First-principles data

Within PBEsol, PdPtSi2 in P2_1/m, monoclinic is found to have an incompressibility of 183 GPa.

Within PBEsol, NiV2 in Fm-3m (remark: without LO-TO splitting) is found to have a highest optical phonon frequency at Γ of 236 1/cm.

Al2O3 in R3m, rhombohedral (+1.5% biaxial strain parallel to (0001), zero out-of-plane strain) was studied in SevenNet-l3i5 (machine-learned potential), where its lowest zone-center optical phonon frequency (negative if imaginary) equals 206.3 1/cm.

HfTa3N4 in R-3m was studied in PBEsol, where its E_form equals -1.3 eV atom⁻¹.

ordered Sn0.5Ge0.5S2 in P3m1, trigonal was studied in LDA, where its mean atomic volume equals 20 A^3/atom.

Within PBEsol, Ca3ZnO4 in Pm-3m is found to have a conduction-band effective mass of 0.20 mₑ.

HLiO6Ta2 in R3, rhombohedral was studied in PBE, where its conduction-band effective mass equals 1.52 mₑ.

Within PBEsol, NTi is found to have a mean density of states in a window of roughly ±0.2 eV centred on E_F of 0.417 states/eV per atom and an average v_F of 7.160 10⁵ m/s.

Within PBE+D3(BJ), Ti3SSe5 in P3m1 is found to have a mean atomic volume of 20 A^3/atom.

When InP (F-43m) is measured, the volume is 25.27 Å³/atom (diffraction). Within PBE, rock-salt InP in Fm-3m, cubic is found to have a mean atomic volume of 21 A^3/atom.

An isolated sheet of Bi2SeTe2 was studied in PBE, where its calculated E_g^dir equals 1.192 eV.

CoAl3 in Pm-3m (+1.2% uniaxial strain along [111]) was studied in WC, where its mean density of states in a window of roughly ±0.2 eV centred on E_F equals 0.375 states/eV per atom and its average v_F equals 5.509 10⁵ m/s.